DFT results

* NaZn(SO<sub>4</sub>)F (space group C2/c, No. 15): HSE06 theoretical E<sub>gap</sub> 6.77 eV
* ordered ZnTe<sub>0.25</sub>Se<sub>0.5</sub>S<sub>0.25</sub> (space group I-42m, No. 121): HSE06 theoretical E<sub>gap</sub> 2.33 eV
* Sr<sub>3</sub>Mg<sub>2</sub>O<sub>5</sub> (space group Immm, No. 71): HSE06 theoretical E<sub>gap</sub> 2.70 eV
* ordered Mg<sub>0.75</sub>Zn<sub>0.25</sub>Te (space group I-42m, No. 121): DD-r²SCANH with spin-orbit coupling theoretical E<sub>gap</sub> 3.36 eV
* copper selenophosphate (space group Pmn2<sub>1</sub>, No. 31): HSE06 theoretical E<sub>gap</sub> 1.09 eV; vs observed: band gap 1.35 eV (optical band gap)
* Ga2TeSe2 (space group I41md): HSE06 theoretical E<sub>gap</sub> 2.40 eV
* NaNi<sub>4</sub>H<sub>7</sub> (space group I4/mmm, No. 139): r2SCAN theoretical E<sub>gap</sub> 0.00 eV
* cadmium(II) fluoride (space group P4<sub>2</sub>/mnm, No. 136): r²SCAN0 theoretical E<sub>gap</sub> 6.18 eV; vs observed: CdF2 (Fm-3m): band gap 8.0 eV (approximate value)
* Sc<sub>2</sub>GeTe<sub>4</sub> (space group R-3m, No. 166): r²SCANh theoretical E<sub>gap</sub> 1.41 eV
* MgCd4S5 (space group I-4): DD-r²SCANH with spin-orbit coupling theoretical E<sub>gap</sub> 3.19 eV
* HgIn<sub>2</sub>Ga<sub>2</sub>As<sub>4</sub>S (space group R3m, No. 160): HSE06 theoretical E<sub>gap</sub> 0.42 eV
* NiVO<sub>4</sub> (space group C2/m, No. 12): HSE06 theoretical E<sub>gap</sub> 0.98 eV